Formula & Symmetry & System & Method & Volume [Å³ per atom] & measured \\
\hline
ferroelectric LiNbO3 & R3c & - & PET-OMat-S (machine-learned potential) & 11.1 & volume = 10.62 Å³/atom (293 K, diffraction) \\
Ta$_{2}$WTiSi$_{4}$ & Pmm2, No. 25 & - & MACE-MPA-0 (machine-learned potential) & 15.2 & - \\
CuFeSe$_{2}$ (copper iron diselenide) & P$\bar{4}$2m, No. 111 & - & DFT (PBEsol) & 19.0 & CuFeSe2 (P-42c): volume = 21.12 Å³/atom (diffraction) \\
CoAu2Cu3 & P2/m & -0.5% biaxial strain in the (001) plane & EAM (force field) & 13.4 & - \\